{"compound": "Cs₂MnO₃", "space_group": "P2₁/m, no. 11", "method": "r²SCAN+U", "volume [Å³ per atom]": 23.4}
{"compound": "RhSbAs", "space_group": "P2₁/c, no. 14", "method": "r2SCAN meta-GGA", "volume [Å³ per atom]": 19.7}
{"compound": "Ba2Cu3O4Cl2", "space_group": "I4/mmm", "experiment": "volume = 19.10 Å³/atom (diffraction)", "method": "HSE06 hybrid DFT", "volume [Å³ per atom]": 19.5}
{"compound": "Ni₂ZrTe₃", "space_group": "P2₁/m, no. 11", "method": "r²SCAN+rVV10", "volume [Å³ per atom]": 23.9}
{"compound": "LaBi", "space_group": "Pm3̄m, no. 221", "method": "DFT (PBE)", "volume [Å³ per atom]": 33.2}
{"compound": "Rb₂NaSbCl₆", "space_group": "Fm3̄m, no. 225", "method": "r²SCAN+rVV10", "volume [Å³ per atom]": 29.6}
{"compound": "CsHgI₂Br", "space_group": "Pbam, no. 55", "system": "no spin", "method": "r²SCAN+rVV10", "volume [Å³ per atom]": 40.7}
{"compound": "CsMnVO₄", "space_group": "P1, no. 1", "method": "r²SCAN+U", "volume [Å³ per atom]": 20.9}
{"compound": "GaCr₂VO₆", "space_group": "R3, no. 146", "method": "r²SCAN+rVV10", "volume [Å³ per atom]": 9.7}
{"compound": "CaYAu₂Si₂", "space_group": "P6̄m2, no. 187", "method": "r2SCAN meta-GGA", "volume [Å³ per atom]": 21.1}
{"compound": "K₂SnBr₆", "space_group": "P4̄, no. 81", "method": "r²SCAN+rVV10", "volume [Å³ per atom]": 38.6}
{"compound": "CrS", "space_group": "I4/m", "experiment": "CrS (P63/mmc): volume = 14.81 Å³/atom (diffraction)", "method": "r²SCAN+rVV10", "volume [Å³ per atom]": 17.0}
{"compound": "EuMgPb", "space_group": "Pnma", "method": "r2SCAN meta-GGA", "volume [Å³ per atom]": 29.1}
{"compound": "Ba3Tm4O9", "space_group": "R32", "experiment": "Ba3Tm4O9 (R3): volume = 16.51 Å³/atom (diffraction)", "method": "DFT (PBE)", "volume [Å³ per atom]": 16.7}
{"compound": "MgNi₃B₂", "space_group": "P6₂22, no. 180", "method": "DFT (PBEsol)", "volume [Å³ per atom]": 9.8}
{"compound": "Er₃Au", "space_group": "Pnma, no. 62", "method": "r2SCAN meta-GGA", "volume [Å³ per atom]": 27.1}
{"compound": "Cu₅As₂", "space_group": "Ibam, no. 72", "experiment": "volume = 13.57 Å³/atom (diffraction)", "method": "r2SCAN meta-GGA", "volume [Å³ per atom]": 13.4}
{"compound": "Sc2Ni2Pb", "space_group": "Cmmm", "method": "r2SCAN meta-GGA", "volume [Å³ per atom]": 17.9}
{"compound": "Cs₂ThF₆", "space_group": "Fm3̄m, no. 225", "method": "r²SCAN+rVV10", "volume [Å³ per atom]": 22.7}
{"compound": "ScCuSi", "space_group": "P6₃mc, no. 186", "method": "r2SCAN meta-GGA", "volume [Å³ per atom]": 15.6}
{"compound": "La₃Sn₅", "space_group": "Cmcm, no. 63", "method": "r2SCAN meta-GGA", "volume [Å³ per atom]": 29.4}
{"compound": "SmRh₂", "space_group": "P6/mmm, no. 191", "experiment": "SmRh2 (Fd-3m): volume = 17.61 Å³/atom (diffraction)", "method": "DFT (PBE)", "volume [Å³ per atom]": 20.7}
{"compound": "Cs₂KScF₆", "space_group": "Fm3̄m, no. 225", "method": "r2SCAN meta-GGA", "volume [Å³ per atom]": 19.3}
{"compound": "Mg(OH)₂", "space_group": "Pmn2₁, no. 31", "experiment": "Mg(OH)2 (P-3m1): volume = 8.15 Å³/atom (diffraction)", "method": "r²SCAN+rVV10", "volume [Å³ per atom]": 7.6}